Calculated properties

At the HSE06 level, V₂CN (P-6m2) shows a computed band gap of 0.00 eV.

At the r2SCANh level, cinnabar-type CdTe (+1.2% equibiaxial strain in (10-10)) shows a computed band gap of 1.14 eV. As measured, unstrained CdTe (zincblende, F-43m) has a band gap of 1.43 eV (298 K).

At the HSE06 level, LiAg2AlF6 (Fm-3m) shows a computed band gap of 4.32 eV.

At the TPSS level, ZrTiHf2O8 (Immm) shows a computed band gap of 2.68 eV.

According to LDA, Ta₂MoPd (Fm-3m) (at the lattice parameters of Hf₂MoPd) has a computed band gap of 0.00 eV.

At the r2SCAN level, Cd₅NiO₆ (C2/m) (remark: doubtful: the gap is so narrow that the bands may be crossed or inverted) shows a computed band gap of 0.11 eV.

At the r2SCAN level, weberite-type La₃TaO₇ (-0.5% uniaxial strain parallel to [100]) shows a computed band gap of 3.99 eV. Measurements on unstrained La3TaO7 (orthorhombic weberite, Cmcm) find a band gap of 4.6 eV.

According to HSE06, CaCuN (P4₂/mmc) has a computed band gap of 1.39 eV.

At the AM05+U level, Sr₂Zn₂Sb₂O (P6₃/mmc) shows a computed band gap of 0.60 eV.

According to r2SCAN, ordered Cd₀.₇₅Zn₀.₂₅S₀.₅Te₀.₅ (P3m1) (under 6 GPa) has a computed band gap of 0.62 eV.

At the r2SCANh level, C₆H₄ClNO₂ (P1) (under 4 GPa) shows a computed band gap of 3.68 eV.

At the r2SCAN level, LiO (C2/m) (-2.4% uniaxial strain parallel to [010]) shows a computed band gap of 3.19 eV. As measured, unstrained LiO (P63/mmc) has an optical gap of 3.0 eV (powder, 295 K, UV/Vis diffuse reflectance).

At the vdW-DF level, SNF (P-421c) shows a computed band gap of 2.89 eV.

At the r2SCAN0 level, 3R-MoSe₂ shows a computed band gap of 2.14 eV. In the lab, MoSe2 (3-layer polytype, R3m) shows an optical gap of 1.4 eV (nanostructure, 2 layers, 4 K, photoluminescence).

According to r2SCAN0, ordered Zn₀.₇₅Cd₀.₂₅S₀.₂₅Se₀.₅Te₀.₂₅ (P1) has a computed band gap of 2.93 eV.

At the r2SCAN level, ordered CdSnS₀.₅SeTe₀.₅ (Pmm2) (at the lattice parameters of Sn₂Pb₂SSe₂Te) shows a computed band gap of 0.00 eV.